Computed values

barium metavanadate(010) surface in P2_1/c, slab thickness = 10.6 Å / r²SCAN / mean NN distance: 1.818 angstrom / film thickness (nucleus to nucleus): 10.01 angstrom / minimum nearest-neighbour distance: 1.623 angstrom
Rb2 Se4 Sn2 Sr1(100) surface in C2/m, slab thickness = 7.9 Å / HSE06 / mean NN distance: 2.956 angstrom / film thickness (nucleus to nucleus): 6.423 angstrom / minimum nearest-neighbour distance: 2.715 angstrom
Ti4CuAl in P4/mmm, neutral Al-on-Cu antisite, 24-atom cell, from the pure elements / PBEsol / formation energy: -0.3 eV
Ge3 Nb2 Si5 W2 in Pmm2, neutral missing Nb atom (next to 2 Ge and 8 Si), 24-atom host supercell / r²SCAN / average outward displacement of the defect's nearest neighbors: -0.047 angstrom / maximum host-atom displacement Δr_max: 0.082 angstrom
Au5 Ga1 Sn4 in P1, neutral Sn-on-Au antisite defect (site 5 of 5), 30-atom host supercell / PBEsol / density of states within about 0.4 eV of the Fermi energy: 0.385 states/eV per atom
UCoAs2 in P4/nmm / PBEsol (remark: doubtful) / density of states within about 0.4 eV of the Fermi energy: 1.585 states/eV per atom
Nb2 Ru5 Ti3(110) surface in P4/mmm, slab thickness = 8.7 Å / r²SCAN / mean NN distance: 2.600 angstrom / film thickness (nucleus to nucleus): 6.858 angstrom / minimum nearest-neighbour distance: 2.494 angstrom
TiTaCu in P4/nmm, (100) surface, 9.5 Å film / HSE06 / work function φ: 3.5 eV
C4 Ge3 Si1 in Amm2 / N12 / bulk modulus K: 187 GPa
VRh3 in Pm-3m, Sb substituting for Rh, 1 in 24 / optB88-vdW / density of states within about 0.4 eV of the Fermi energy: 0.882 states/eV per atom
Ga1 In1 Se2 in Pmma / PBEsol+D3(BJ) / calculated largest Eg near the Fermi energy: 0.554 eV / calculated energy gap between occupied and unoccupied states: 0.554 eV
indium vanadate-V, W substitutional on vanadium, 1 in every 4 substituted / HSE06 (remark: doubtful: it includes the strain energy of another functional's geometry) / substitutional energy: 0.4 eV
Bi1 Gd1 O4 in P2_1/c / PBEsol / volume: 14 Å3/atom
Ga3 Pd1 Sc4(110) surface in P4/mmm, slab thickness = 9.4 Å / HSE06 (remark: doubtful: the k-mesh, or the interpolation on it, may be too coarse) / work function φ: 3.9 eV
Fe4 Nb1 Ti1 in F-43m, Cu substitutional on Fe, 1 in every 16 substituted / mBEEF (remark: doubtful) / density of states within about 0.4 eV of the Fermi energy: 0.885 states/eV per atom / near-EF spin polarization: -22.43 % / total spin moment per cell: 22.14 Bohr magnetons / largest atomic spin magnetic moment: 2.305 Bohr magnetons
Co1 Ru7 in P-6m2 / r²SCAN / bulk modulus K: 313 GPa
C4 Nb2 Ta2 Ti1 in Cm / HISS+SOC / density of states within about 0.4 eV of the Fermi energy: 0.261 states/eV per atom
Cu1 Y3 Zn2(110) surface in P4/mmm, slab thickness = 9.8 Å / HSE06 / calculated bandgap energy: 0.0 eV
C1 Si7 Sn2 in R3m / PET-OMAD-S (machine-learned potential) / bulk modulus K: 84 GPa
Cu1 In4 Ni1, film with its surfaces parallel to the (101) planes, ≈7-Å-thick layer, film plane {111} in the underlying cubic frame / r²SCAN / density of states within about 0.2 eV of the Fermi energy: 0.492 states/eV per atom
Cu1 Fe2 Ni3 in P4/mmm / r²SCAN / density of states within about 0.4 eV of the Fermi energy: 0.661 states/eV per atom / near-EF spin polarization: -56.90 % / largest atomic spin magnetic moment: 2.868 Bohr magnetons
In2Al2N3Sb in Pm, neutral In vacancy (site 2 of 4), 32-atom cell, from the pure elements / PBEsol (remark: doubtful: a reported test of magnetic order or of stability may not show what is said of it) / formation energy: 1.0 eV
Mg2 Ni1 Pt9 in P4/mmm, neutral missing Pt atom (site 4 of 4), 48-atom host supercell / PBEsol (remark: doubtful) / total spin moment per cell: 0.143 Bohr magnetons
lacunar spinel V4GeSe8 / PET-OMat-S (machine-learned potential) / ΔHf: -0.7 eV atom⁻¹
CoMg3Zn5 in P-62m / r²SCAN / density of states within about 0.4 eV of the Fermi energy: 0.475 states/eV per atom / mixing energy relative to CoZn8 and CoMg8 in the P-62m structure: -81.28 meV/atom
In2PSb in Amm2, (110) surface, 6.4 Å film / LDA / density of states within about 0.2 eV of the Fermi energy: 0.406 states/eV per atom
C2 Hf1 N1 Ti2(110) surface in I4mm, slab thickness = 4.4 Å / r²SCAN / calculated bandgap energy: 0.0 eV
Hg1 S3 Zn2 in Cmc2_1 / r²SCAN / bulk modulus K: 71 GPa
Ge1 Ru1 Si1(001) surface in P4/nmm, slab thickness = 10.7 Å / r2SCAN+SOC (remark: doubtful) / work function φ: 4.8 eV
Ru2 Ta1 Ti1 in Cmmm, Ni substitutional on Ru (site 1 of 2), 1 in every 12 substituted / SevenNet-0 (machine-learned potential) / substitutional energy: 0.9 eV
In3B2PAs4 in Imm2, (010) surface, 7.6 Å film / HSE06 / work function φ: 4.5 eV
half-Heusler TaIrGe / SG4 / calculated bandgap energy: 0.9 eV [measured: band gap = 1.64 eV (cubic half-Heusler (LiAlSi-type), ceramic, 300 K, UV-vis diffuse reflectance)]